Computed values

NiWO4 (space group P2/c) by r2SCAN+U => formation enthalpy -1.94 eV/atom [measured: formation enthalpy = -1127 kJ/mol]
Pd5As3 (space group Pmc21, No. 26) by r2SCAN+rVV10 => net magnetization 0.00 Bohr magnetons per atom
MgBeMo2N4 (space group R3m, No. 160) by DFT-r2SCAN => bulk modulus B0 269 GPa
GeSe2S (space group P212121, No. 19) by DFT-r2SCAN => cell volume per atom 28.1 Å³/atom
CdBr2Cl3 (space group P-1, No. 2), (-111) surface plane by r2SCAN+rVV10 => γ_surf 0.22 J/m^2
CrWF7 (space group P-1, No. 2) by r2SCAN+U+rVV10 => calculated density 5.36 g/cc, decomposition energy ΔEd (compound minus competing phases) 26 meV atom⁻¹
ZrTc (space group Pm-3m, No. 221) by DFT-r2SCAN => bulk modulus B0 183 GPa
tantalum diselenide (TaSe2) (space group P-3m1, No. 164), without spin polarization by r2SCAN+rVV10 => cell volume per atom 22.3 Å³/atom [measured: TaSe2 (P63/mmc): volume = 21.58 Å³/atom (diffraction)]
nickel pyrovanadate (Ni2V2O7) (space group Fdd2, No. 43) by r2SCAN+U => calculated density 3.90 g/cc, decomposition energy ΔEd (compound minus competing phases) 65 meV atom⁻¹
Li2Sc3AsS4 (space group R-3m) by the RPA on formation and cohesion (on r2SCAN's orbitals) => E_coh (RPA) 4.71 eV/atom
Co4PdS5 (space group I-4, No. 82), double counting: fixed, bands: pbesol, kelvin: 600 by PBEsol+DMFT at 600 K with a fixed double counting, paramagnetic => PM-state E_gap (DMFT) 0.0 eV, correlation-induced mass enhancement calculated with DMFT 2.10, Sommerfeld parameter γ per f.u. in dynamical mean-field theory (DMFT) 67.8 mJ/(mol K²), maximum persistent local moment μ_loc (one Cartesian component, paramagnetic DMFT) 0.92 μB, max. local √⟨m_z²⟩ (DMFT) 1.75 μB
Al6B (space group Cmcm, No. 63) by DFT-r2SCAN => cell volume per atom 14.6 Å³/atom